Computed values

* RbCoRe2O8 (P-3m1): r2SCAN magnetization M 0.00 μ_B/atom
* MoV$_{3}$Se$_{8}$ (C2/m, No. 12): r2SCAN magnetization M 0.39 μ_B/atom
* TlCrW2O8 (P-3m1): r2SCAN magnetization M 0.25 μ_B/atom
* MnAu$_{2}$ (I4/mmm, No. 139): AM05 magnetization M 1.32 μ_B/atom; vs lab value: saturation moment per atom 1.16 μB (in a saturating field, field-induced ferromagnetic state, above 20 kOe)
* face-centered cubic nickel: LDA magnetization M 0.57 μ_B/atom; vs lab value: saturation moment per atom 0.61 μB (fcc, 0 K)
* cubic perovskite barium ruthenate (Pm-3m, No. 221), +0.75% shear strain between [110] and [001]: PBE magnetization M 0.42 μ_B/atom; vs lab value: unstrained BaRuO3 (3C cubic perovskite, Pm-3m): saturation moment per atom 0.16 μB
* HgMnSSe (R3m, No. 160), on the lattice of CdMnSSe: PBEsol magnetization M 0.92 μ_B/atom
* Sr$_{3}$Fe$_{2}$O$_{5}$Br$_{2}$ (I4/mmm, No. 139): PBE+D3(BJ) (remark: not the ground state) magnetization M 0.65 μ_B/atom
* CuCrSO$_{5}$ (C2/m, No. 12): PBE+U magnetization M 0.38 μ_B/atom
* Fe$_{4}$As (Pm-3m, No. 221): PBEsol magnetization M 1.92 μ_B/atom
* AgOsCa$_{2}$O$_{6}$ (Fm-3m, No. 225): WC magnetization M 0.12 μ_B/atom
* MnNi$_{2}$Sb (P6$_{3}$/mmc, No. 194): LDA magnetization M 0.98 μ_B/atom; vs lab value: MnNi2Sb (L2_1, Fm-3m): saturation moment per atom 0.88 μB